DFT (PBEsol) predicts that La2AlAs3 (P-6m2) (at 2 GPa) has a cell parameter a of 4.036 Å, a c-axis lattice parameter of 10.50 Å, a mass density of 5.936 g/cm3, a ⟨d_NN⟩ of 2.875 Å, a shortest La–neighbor distance in the first coordination shell of 2.986 Å and a longest La–neighbour distance in the first coordination sphere of 3.335 Å.
r2SCAN+D3(BJ)-ATM gives In3B5N8 (P3m1) a cell volume per atom of 11.4 Å^3/atom.
SevenNet-0 (machine-learned potential) predicts that TaSi3C4 (P3m1) has a cell volume per atom of 11.3 Å^3/atom.
rev-vdW-DF2 predicts that Ge2Ga2Te5 (R3m) has a mass density of 6.231 g/cm3, a ⟨d_NN⟩ of 2.811 Å, a cell parameter a of 4.096 Å, a c-axis lattice parameter of 50.78 Å and an average Ga-site bond length (6 nearest neighbors) of 2.887 Å.
DFT (PBEsol) predicts that MnFe2Ir4Ni5 (Pmmm) (on the lattice of MnFe2Co4Ni5) has a ⟨d_NN⟩ of 2.430 Å and an average Ir-site bond length (12 nearest neighbors) of 2.473 Å.
TPSS predicts that KAgBr2 (P-3m1) (at 2 GPa) has a theoretical lowest direct bandgap of 2.708 eV.
MACE-MPA-0 (machine-learned potential) predicts that FeCoNi2 (R3m) has a cell volume per atom of 11.4 Å^3/atom.
r2SCAN meta-GGA predicts that Ba2LaSbO6 (R-3) (+1.5% shear strain between [1-100] and [11-20]) has an energy difference ΔE with respect to the unstrained lattice of 0.400 meV/atom and a shear stress τ of 0.633 GPa.
B3PW91 gives Cd4SSeTe2 (Pm) (-1.5% biaxial strain in the (001) plane) a theoretical lowest direct bandgap of 1.222 eV.
DFT (PBEsol) predicts that Hg2AsF (R3m) (at 10 GPa) has a cell volume per atom of 16.3 Å^3/atom.
EAM (force field) gives CuAl2-type Ta2Ni (I4/mcm) a cell volume per atom of 15.4 Å^3/atom. Measurements on Ta2Ni (I4/mcm) find a volume of 15.55 Å³/atom (diffraction).
DFT-LDA predicts that BaZnAsF (P4/nmm) has a bulk modulus B_0 of 68 GPa. When it is measured, the bulk modulus is 56 GPa (powder, synchrotron XRD in a diamond anvil cell to 17.5 GPa).
PBE+D3 gives Rb2LuAgI6 (Fm-3m) (on the lattice of K2LuAgI6) an electron effective mass of 0.22 m0.
DFT (PBE) gives monoclinic hafnia (P21/c) a ΔE (vs. C2/m phase) of -42.65 meV/atom.
SevenNet-l3i5 (machine-learned potential) predicts that WTaFe2 (Fm-3m) has a bulk modulus B_0 of 224 GPa.
PBE+D3(BJ) gives PbGeP2 (P3m1) (-1.2% biaxial strain in the (0001) plane) a cell volume per atom of 26.4 Å^3/atom.
DFT (PBEsol) gives silicon dioxide (SiO2) (Pna21) (+3.6% uniaxial strain along [001]) a mean transverse normal strain of -0.214 %.
DFT (PBEsol) gives an isolated sheet of W2SnS5Se (remark: doubtful) an electron work function of 5.53 eV.
DFT (PBEsol) gives Zr2Ti2CoPt (C2/m) (+2% biaxial strain in the (100) plane) a density of states N(E) averaged over approximately E_F ± 0.2 eV of 0.934 states/eV per atom, an energy difference ΔE with respect to the unstrained lattice of 8.324 meV/atom and a mean in-plane stress (negative in compression) of 4.103 GPa.
SCAN predicts that In2AlN3 (I-4m2) has a cell volume per atom of 13.6 Å^3/atom.
r2SCAN meta-GGA gives Cu2TlSe2 (I4/mmm) (-1.5% uniaxial strain along [100]) a cell volume per atom of 21.2 Å^3/atom.
DFT (PBE) gives RuCu3 (P4/mmm) (+3% shear strain between [110] and [001]) a density of states N(E) averaged over approximately E_F ± 0.2 eV of 0.800 states/eV per atom and an average v_F of 4.219 10⁵ m/s.
DFT-LDA predicts that Sc4ZnPb (P-6m2) has a density of states N(E) averaged over approximately E_F ± 0.2 eV of 1.409 states/eV per atom.
DFT (PBE) gives GaAl7N8 (P3m1) (-0.75% biaxial strain in the (0001) plane) a lattice strain Δd/d_0 of the (0001) planes of 0.391 %.
PET-MAD-S 1.6 (machine-learned potential) gives C40 chromium disilicide (+2.4% uniaxial strain along [0001], other dimensions held) (remark: without LO-TO splitting) an ω_max(Γ) of 444 cm-1. Experimentally, unstrained CrSi2 (P6422) has a highest zone-centre phonon of 456 cm⁻¹ (single crystal, 295 K, circularly polarised Raman).
PBE+D3(BJ) gives ZrPtP2Br2 (Pm) a mass density of 6.457 g/cm3, a ⟨d_NN⟩ of 2.484 Å, a cell parameter a of 4.404 Å, a lattice parameter b of 3.990 Å, a c-axis lattice parameter of 7.439 Å and a lattice parameter β (conventional cell) of 91.55 degrees.
CHGNet 0.3.0 (machine-learned potential) gives L12 Fe3Pt (Pm-3m) (remark: without LO-TO splitting) an ω_max(Γ) of 92 cm-1.
DFT (PBE) predicts that wurtzite cadmium telluride has a cell volume per atom of 36.3 Å^3/atom. As measured, CdTe (F-43m) has a volume of 34.01 Å³/atom (diffraction).
vdW-DF2 predicts that ε-TiH2 (I4/mmm) (+0.8% biaxial strain in the (001) plane) has a density of states N(E) averaged over approximately E_F ± 0.2 eV of 0.502 states/eV per atom, an average v_F of 2.089 10⁵ m/s, an energy difference ΔE with respect to the unstrained lattice of -0.049 meV/atom and a mean in-plane stress (negative in compression) of 0.956 GPa.
LDA (VWN) gives ZrS2 (P63/mmc) (remark: doubtful) a density of states N(E) averaged over approximately E_F ± 0.2 eV of 0.219 states/eV per atom.
DFT (PBEsol) predicts that potassium yttrium tetrafluoride (KYF4) (R-3m) (-2.4% uniaxial strain along [11-20]) has a c-axis lattice parameter of 20.86 Å, a mass density of 3.637 g/cm3, a ⟨d_NN⟩ of 2.277 Å, a shortest Y–neighbor distance in the first coordination shell of 2.141 Å, a longest Y–neighbour distance in the first coordination sphere of 2.362 Å and a mean transverse normal strain of 0.770 %. As measured, unstrained KYF4 (trigonal, P31) has a density of 3.49 g/cm³ (300 K).
PET-MAD-S 1.6 (machine-learned potential) gives Ge3Si7 (R3m) a cell volume per atom of 20.9 Å^3/atom.